Computed values

Within PET-OMat-S (machine-learned potential), CoFe2Ni8Pt (Amm2) (remark: without LO-TO splitting) is found to have a highest zone-center phonon of 272 cm⁻¹.
Within GGA-PBE, CdF4Pb (R-3m) (remark: without LO-TO splitting) is found to have a highest zone-center phonon of 317 cm⁻¹.
Within SevenNet-l3i5 (machine-learned potential), ordered CoNiSn0.5Ge0.5 (P3m1) (remark: without LO-TO splitting) is found to have a highest zone-center phonon of 248 cm⁻¹.
rock-salt CsF (Fm-3m) (+4.5% biaxial strain in the (001) plane) was studied in GGA-PBEsol (remark: without LO-TO splitting), where its highest zone-center phonon equals 146 cm⁻¹. As measured, CsF (Fm-3m) has a highest zone-centre phonon of 127 cm⁻¹ (film, far-infrared transmission).
Within PET-OMat-S (machine-learned potential), chalcopyrite As2SnZn (I-42d) (at p = 6 GPa) (remark: without LO-TO splitting) is found to have a highest zone-center phonon of 265 cm⁻¹.
Within GGA-PBEsol, Al7Sn (P4/mmm) (remark: without LO-TO splitting) is found to have a highest zone-center phonon of 309 cm⁻¹.
Within GGA-PBEsol, wurtzite AlP (P6_3mc) (at p = 1.5 GPa) (remark: without LO-TO splitting) is found to have a highest zone-center phonon of 442 cm⁻¹.
ordered Ge0.75Si0.25 (P3m1) (+2.4% biaxial strain in (0001), no Poisson relaxation) was studied in GFN1-xTB (tight binding) (remark: without LO-TO splitting), where its highest zone-center phonon equals 294 cm⁻¹.